* hcp magnesium metal (P63/mmc): r2SCAN V/N 23 Å³ per atom; vs lab value: volume 23.24 Å³/atom (diffraction)
* Al2Ge (I4/mcm), in the unit cell of Hf2Ge: PBEsol ρ_0λ along c 5.960 10⁻¹⁶ Ω m²